r2SCAN+rVV10 gives Rb<sub>2</sub>K<sub>2</sub>Ag<sub>2</sub>AsP [Pm] an average electron effective mass of 0.39 m_e.
HSE06 hybrid DFT predicts that NaLaRuH6 [F-43m] (+4.5% shear strain between [001] and [110]) has a calculated bandgap of 3.68 eV.
r2SCAN+D3(BJ) gives CsYLuF<sub>7</sub> [Amm2] a static dielectric constant ε<sub>0</sub> of 7.5.
AM05 predicts that B<sub>2</sub>NP [P-4m2] (at 6 GPa) has a calculated E<sub>g</sub>^dir of 0.260 eV.
HSE06 hybrid DFT gives Pt<sub>4</sub>Pd<sub>3</sub>Si [I4/mmm] (remark: without LO-TO splitting) a top zone-centre optical mode of 256 cm-1.
r2SCAN meta-GGA gives CsGaSe<sub>2</sub> [C2/c] (at 1.5 GPa) a lattice parameter a of 7.429 angstrom, a cell parameter along the b axis of 12.31 angstrom, a c lattice constant of 6.135 angstrom, a crystallographic density D<sub>x</sub> of 4.689 g/cm³, an avg. NN distance r<sub>NN</sub> of 2.723 angstrom and a minimum first-shell distance around Ga of 2.408 angstrom. As measured, CsGaSe2 (C2/c) has a = 11.048 Å (293 K, powder X-ray diffraction, on the paper's own axes).
PET-OMAD-S (machine-learned potential) predicts that Ga<sub>3</sub>AlPAs<sub>3</sub> [R3m] (-2.4% biaxial strain in the (11-20) plane) has an E(ε) − E(0) of 11.34 meV per atom and a mean in-plane stress σ<sub>∥</sub> (positive = tensile) of -3.495 GPa.
HISS predicts that YRhC2 [Amm2] has a near-Fermi-level density of states (DOS, window half-width ≈ 0.2 eV) of 0.121 states/eV per atom.
r2SCAN meta-GGA predicts that Ga<sub>2</sub>PAs [P3m1] (+1% biaxial strain in the (0001) plane) has a lattice parameter a of 3.955 angstrom, a c lattice constant of 6.441 angstrom, a crystallographic density D<sub>x</sub> of 4.669 g/cm³, an avg. NN distance r<sub>NN</sub> of 2.397 angstrom, a minimum first-shell distance around P of 2.373 angstrom and a maximum first-shell bond length around phosphorus of 2.405 angstrom.
DFT (PBEsol) predicts that Rh5Sn [R32] has a lowest ω<sub>opt</sub>(Γ) (< 0 if imaginary) of 87.41 cm-1, a basal-plane ρ<sub>e</sub>-ph at 300 K of 57.93 micro-ohm cm, a c-axis electron-phonon resistivity at 300 K of 57.87 micro-ohm cm, an e-ph coupling constant of 0.489 and a mean free path of electrons at 300 K of 2.154 nm.
r2SCAN+rVV10 predicts that Hf<sub>2</sub>MnFeRu<sub>4</sub> [I4/mmm] (on the lattice of Ta2MnFeRu4) has a near-Fermi-level density of states (DOS, window half-width ≈ 0.2 eV) of 0.522 states/eV per atom, a spin polarization ratio near the Fermi energy of 63.54 % and a largest atomic spin magnetic moment of 3.637 Bohr magnetons.
r2SCAN meta-GGA gives beta-Ga<sub>2</sub>O<sub>3</sub> (+2% biaxial strain in the (001) plane, other dimensions held) a static dielectric constant ε<sub>0</sub> of 11.6. Experimentally, unstrained Ga2O3 (β, monoclinic, C2/m) has a static permittivity of 10.
HSE06 hybrid DFT predicts that chalcostibite CuSbS<sub>2</sub> has a lowest ω<sub>opt</sub>(Γ) (< 0 if imaginary) of 33.90 cm-1.
DFT-LDA predicts that CaTlSCl [R3m] has a C<sub>13</sub> of 27.85 GPa, a C<sub>33</sub> of 55.16 GPa, a C<sub>44</sub> of 17.27 GPa and a ν<sub>VRH</sub> of 0.310.
r2SCAN+SOC predicts that CaYTiPt<sub>2</sub> [I-4m2] has a calculated bandgap of 0.00 eV.
PET-OMAD-S+D3(BJ) (machine-learned potential) predicts that YSc<sub>2</sub>AlInN<sub>5</sub> [Cm] has a ΔH<sub>f</sub> of -1.47 eV atom⁻¹.
SCAN gives NaYS<sub>2</sub> [R-3m] a calculated E<sub>g</sub>^dir of 3.549 eV.
r2SCAN meta-GGA predicts that NiCuGa2 [I-4m2] has a crystallographic density D<sub>x</sub> of 8.658 g/cm³, an avg. NN distance r<sub>NN</sub> of 2.551 angstrom, a lattice parameter a of 3.607 angstrom, a c lattice constant of 7.714 angstrom and a mean bond length between the Ni site and its 12 nearest neighbours of 2.611 angstrom.
TPSS gives CdIn<sub>2</sub>S<sub>4</sub> [I4/m] a calculated bandgap of 1.70 eV. Experimentally, CdIn2S4 (thiospinel, Fd-3m) has a band gap of 2.3 eV (powder, UV-vis/NIR diffuse reflectance).
DFT (PBEsol) gives Ti<sub>2</sub>MoCu [P4/mmm] (remark: without LO-TO splitting) a top zone-centre optical mode of 299 cm-1.
RS-DDH predicts that Sr2LaNbO6 [Fm-3m] has a calculated E<sub>g</sub>^dir of 5.182 eV.
r2SCAN meta-GGA predicts that Ga<sub>2</sub>AsSb [P4/nmm] (on the lattice of In2AsSb) has an avg. NN distance r<sub>NN</sub> of 2.785 angstrom and a mean bond length between the Ga site and its 6 nearest neighbours of 3.033 angstrom.
HSE06 hybrid DFT gives Y<sub>2</sub>Mn<sub>2</sub>Ga [Cmmm] a near-Fermi-level density of states (DOS, window half-width ≈ 0.2 eV) of 0.553 states/eV per atom, a polycrystalline shear modulus in the Voigt-Reuss-Hill approximation of 29.42 GPa, an aggregate Young's modulus Y (VRH) of 79.48 GPa, a ν<sub>VRH</sub> of 0.351, a longitudinal wave speed c<sub>L</sub> in a polycrystal of 4.578 km/s and a transverse wave speed c<sub>T</sub> in a polycrystalline solid of 2.194 km/s.
DFT (PBEsol) predicts that MgZnPbSnS<sub>4</sub> [P2/m] (remark: without LO-TO splitting) has a top zone-centre optical mode of 260 cm-1.
WC gives Mg<sub>2</sub>Cd<sub>3</sub>SSe<sub>4</sub> [Imm2] a hole effective mass (harmonic mean over directions) of 0.315 m_e.
SevenNet-0+D3(BJ) (machine-learned potential) gives ThCdNAs [R-3m] (remark: without LO-TO splitting) a top zone-centre optical mode of 548 cm-1.
r2SCAN0 predicts that SiGe<sub>9</sub> [I-4m2] (+0.8% uniaxial strain along [110]) has a V/N of 22.2 Å³ per atom.
PET-OMAD-S+D3(BJ) (machine-learned potential) predicts that Mg<sub>2</sub>H<sub>2</sub>O<sub>3</sub> [P-3m1] has a V/N of 8.2 Å³ per atom.
AM05 predicts that Bi<sub>2</sub>TaNbO<sub>8</sub> [P2] has an orientationally averaged electronic relative permittivity ε<sub>r</sub>,∞ of 6.598 and an orientationally averaged refractive index in the long-wavelength limit of 2.569.
DFT (PBEsol) gives RbKTl2Br4 [P2/m] a V/N of 36.6 Å³ per atom.
vdW-DF2 gives MoGeSi [P4/mmm] (remark: without LO-TO splitting) a top zone-centre optical mode of 363 cm-1.
HSE06 hybrid DFT predicts that MnCuN [P4/nmm] (at 12 GPa) (remark: doubtful: it relaxed to a cell whose proportions differ from the given one's by over 8%) has a V/N of 10.0 Å³ per atom.